Calculated properties

1. PdAuSn4Bi4 (C2), 1 + 1 superlattice: MACE-MPA-0 (machine-learned potential) volume 28 Å³ per atom
2. NaAgCl2 (P4/mmm, tetragonal), 3 + 3 superlattice: DFT (PBEsol) volume 21 Å³ per atom
3. BaSrHfZrO6 (P4/mmm, tetragonal), 2 + 2 superlattice: DFT (PBEsol) volume 14 Å³ per atom
4. Ta3Nb3As2P4 (Imm2, orthorhombic), 1 + 1 superlattice: DFT (PBE) volume 17 Å³ per atom
5. PdPtGeSi (Pm, monoclinic), 1 + 1 superlattice: MACE-MPA-0 (machine-learned potential) volume 16 Å³ per atom
6. AlGaPAs (Pmm2, orthorhombic), 3 + 3 superlattice: GFN1-xTB (tight binding) volume 22 Å³ per atom
7. InAlSbAs (P3m1), 1 + 1 superlattice: SCAN volume 28 Å³ per atom
8. Ga2AlInSb4 (Pmm2, orthorhombic), 2 + 2 superlattice: DFT (PBE) volume 32 Å³ per atom
9. HgGeO3 (R-3c): revPBE volume 11 Å³ per atom
10. Sn4SSe2Te (Pmmm): r2SCAN meta-GGA volume 28 Å³ per atom
11. BeBrCl (Pbam), 1 + 1 superlattice: PET-OMat-S+D3(BJ) (machine-learned potential) volume 24 Å³ per atom
12. LaRhAs (I41md, tetragonal): DFT (PBEsol) volume 21 Å³ per atom; vs observed: volume 21.84 Å³/atom (diffraction)
13. TaMoS4 (P-6m2): rev-vdW-DF2 volume 19 Å³ per atom
14. BaSrTaSnO6 (P4/mmm, tetragonal), 2 + 2 superlattice: MACE-MPA-0 (machine-learned potential) volume 15 Å³ per atom
15. Sc2TaNbO8 (Cmmm, orthorhombic), 1 + 1 superlattice: DFT (PBE) volume 12 Å³ per atom
16. ordered InP0.5As0.5 (P-4m2, tetragonal): PET-MAD-S 1.6+D3(BJ) (machine-learned potential) volume 27 Å³ per atom
17. YbRbSSe (R3m, rhombohedral): MACE-MPA-0 (machine-learned potential) volume 31 Å³ per atom
18. zinc-blende aluminum arsenide: PET-MAD-S 1.6 (machine-learned potential) volume 23 Å³ per atom; vs observed: volume 22.67 Å³/atom (diffraction)
19. wurtzite gallium nitride: PBE+D3 volume 12 Å³ per atom; vs observed: volume 11.52 Å³/atom (diffraction)
20. In2GaAsPSb (Pm), 1 + 1 superlattice: DFT (PBEsol) volume 27 Å³ per atom
21. Ta2SnPbS4 (P-3m1, trigonal), 1 + 1 superlattice: DFT (PBEsol) volume 21 Å³ per atom
22. TaTiRu2Rh2Co2 (Pmmm, orthorhombic), 1 + 1 superlattice: SevenNet-0 (machine-learned potential) volume 14 Å³ per atom
23. W4S4Se3Te (Pm, monoclinic): GFN1-xTB (tight binding) (remark: doubtful: it relaxed to a cell whose proportions differ from the given one's by over 8%) volume 18 Å³ per atom
24. Ni2GeAl (P4/mmm, tetragonal): DFT (PBE) volume 12 Å³ per atom